DFT results

iridium aluminum lead iodide (Ir3AlPb2I2) (No. 44)
functional: r²SCAN+rVV10
remark: doubtful: it includes the strain energy of another functional's geometry
energy of formation: 0.04 eV per atom

Mo3TlTe3 (P63/m), -0.8% uniaxial strain along [0001]
functional: PET-MAD-S 1.6 (machine-learned potential)
volume: 26.9 Å³ per atom
lab value: unstrained Mo3TlTe3 (P63/m): volume 25.20 Å³/atom (diffraction)

stannite-type Cu2HgGeS4, +2% (001) biaxial strain, out-of-plane dimension fixed
functional: DFT-PBEsol
computed band gap: 0.00 eV
lab value: unstrained Cu2HgGeS4 (high-temperature orthorhombic, Pmn21): band gap 1.6 eV

cuprite-type silver oxide, uniaxially strained by -0.75% along [110]
functional: HSE03
computed smallest direct gap: 0.971 eV
lab value: unstrained Ag2O (Pn-3m): band gap 1.35 eV (approximate)